Calculated properties

- MgZrCo (Cmcm): EAM (force field) (remark: doubtful: it relaxed to a cell whose proportions differ from the given one's by over 8%; without LO-TO splitting) highest phonon wavenumber at q = 0 (without LO–TO splitting) 334 1/cm
- SnSTe (C2/m), -0.8% biaxial strain in the (100) plane: rev-vdW-DF2 (remark: without LO-TO splitting) highest phonon wavenumber at q = 0 (without LO–TO splitting) 266 1/cm
- Mo<sub>3</sub>Ta<sub>4</sub> (No. 191): SevenNet-l3i5 (machine-learned potential) (remark: without LO-TO splitting) highest phonon wavenumber at q = 0 (without LO–TO splitting) 267 1/cm
- Ga<sub>4</sub>In<sub>2</sub>AuAgLa<sub>2</sub> (No. 5), (001)-plane biaxial strain: +0.8%: r²SCAN (remark: without LO-TO splitting) highest phonon wavenumber at q = 0 (without LO–TO splitting) 218 1/cm
- GaCuAg<sub>2</sub>F<sub>6</sub> (No. 12): r²SCAN (remark: without LO-TO splitting) highest phonon wavenumber at q = 0 (without LO–TO splitting) 577 1/cm
- GaPdAg (No. 187): PET-OMat-S (machine-learned potential) (remark: without LO-TO splitting) highest phonon wavenumber at q = 0 (without LO–TO splitting) 203 1/cm
- ZnS (P3m1), -2% biaxial strain in the (11-20) plane: r²SCAN (remark: without LO-TO splitting) highest phonon wavenumber at q = 0 (without LO–TO splitting) 353 1/cm [measured: unstrained ZnS (F-43m): highest zone-centre phonon 277.5 cm⁻¹ (16 K, Raman scattering)]
- ZrAg<sub>3</sub>KSe<sub>4</sub> (No. 215), uniaxially strained by +1.6% along [110]: GGA-PBEsol (remark: without LO-TO splitting) highest phonon wavenumber at q = 0 (without LO–TO splitting) 289 1/cm